WMoGe2Si2 (Cm) by DFT (PBE) → a 8.722 Å, b lattice parameter 3.281 Å, unit-cell parameter c 6.562 Å
monoclinic ordered CdS0.25Se0.75 (No. 8) by DFT (PBE) → a 16.04 Å, b lattice parameter 4.342 Å, unit-cell parameter c 7.517 Å, theoretical density 5.162 g/cc, avg. NN distance rNN 2.631 Å, conventional unit cell angle β 118.0 deg
rhombohedral bismuth (No. 166), substitutional Sb atom, 3.12% Sb doping by DFT (r2SCAN) → a 4.523 Å, mean dopant–neighbour distance over the 6 closest atoms 3.318 Å
Fe3Ni2, (001)-oriented slab, approximately 13 Å in thickness, {100}-oriented with respect to the parent tetragonal axes by DFT (PBEsol) → a 2.619 Å, b lattice parameter 3.173 Å, avg. NN distance rNN 2.409 Å, thickness d from the bottommost to the topmost atom 11.73 Å
rhombohedral ordered In0.5Al0.5P0.5Sb0.375As0.125 (No. 160), Mg-on-In substitution (next to 3 P and 1 Sb), site fraction 1/8 by DFT (PBE) → a 8.499 Å, unit-cell parameter c 20.91 Å, mean dopant–neighbour distance over the 4 closest atoms 2.605 Å, atomic volume change ΔΩ/Ω0 -0.417 %
CdZn4S3Te2 (R3m) by DFT (PBE) → a 4.131 Å, unit-cell parameter c 50.71 Å, theoretical density 4.821 g/cc, avg. NN distance rNN 2.433 Å, minimum distance between any two atoms 2.336 Å
tetragonal Li2ZnOSe (No. 123), Mn-on-Li substitution, site fraction 1/16 by DFT (PBE) → a 3.975 Å, unit-cell parameter c 4.163 Å, mean dopant–neighbour distance over the 2 closest atoms 2.015 Å, atomic volume change ΔΩ/Ω0 2.222 %
rhombohedral HfZrCN (No. 160), S-on-N substitution, site fraction 1/7 by DFT (PBEsol) → a 3.269 Å, unit-cell parameter c 16.11 Å, mean dopant–neighbour distance over the 6 closest atoms 2.462 Å, atomic volume change ΔΩ/Ω0 3.182 %
cubic double perovskite strontium zinc tungstate by DFT (r2SCAN) → a 7.963 Å, theoretical density 6.845 g/cc, avg. NN distance rNN 2.112 Å, Sr–neighbour distance averaged over the 12 closest atoms 2.816 Å; vs experiment: a = 7.956 Å (diffraction)
half-Heusler ZrCoSb (F-43m), Te substituting for Sb, 1 in 8 by DFT (r2SCAN) → a 6.066 Å, mean dopant–neighbour distance over the 4 closest atoms 2.611 Å, atomic volume change ΔΩ/Ω0 0.049 %
PbGeCTe (P3m1) by rev-vdW-DF2 → a 3.307 Å, unit-cell parameter c 9.161 Å, theoretical density 8.026 g/cc, avg. NN distance rNN 2.300 Å, avg. interlayer spacing 9.161 Å
rhombohedral Ga2Te3 (gallium(III) telluride) (No. 166) by DFT (PBEsol) → a 4.055 Å, unit-cell parameter c 26.91 Å, theoretical density 6.789 g/cc, avg. NN distance rNN 2.780 Å, minimum distance between any two atoms 2.740 Å; vs experiment: Ga2Te3 (cubic, F-43m): density 5.57 g/cm³ (298 K)
hexagonal Au2AgSn (No. 187) by DFT (LDA) → a 4.155 Å, unit-cell parameter c 5.502 Å
tetragonal ScV4N5 (No. 123) by DFT (PBEsol) → a 7.031 Å, unit-cell parameter c 3.033 Å
orthorhombic InGaAlSb3 (No. 25), Si-on-Sb substitution (site 4 of 6), site fraction 1/12 by DFT (PBEsol) → a 4.387 Å, b lattice parameter 4.396 Å, unit-cell parameter c 18.74 Å, mean dopant–neighbour distance over the 4 closest atoms 2.467 Å, atomic volume change ΔΩ/Ω0 -2.111 %
hexagonal Ta2VN3 (No. 174), Nb-on-Ta substitution (6-fold site), 16.7% Nb doping, -2.25% biaxial strain in the (0001) plane by DFT (LDA) → a 4.943 Å, unit-cell parameter c 2.831 Å, mean dopant–neighbour distance over the 6 closest atoms 2.103 Å, atomic volume change ΔΩ/Ω0 -0.064 %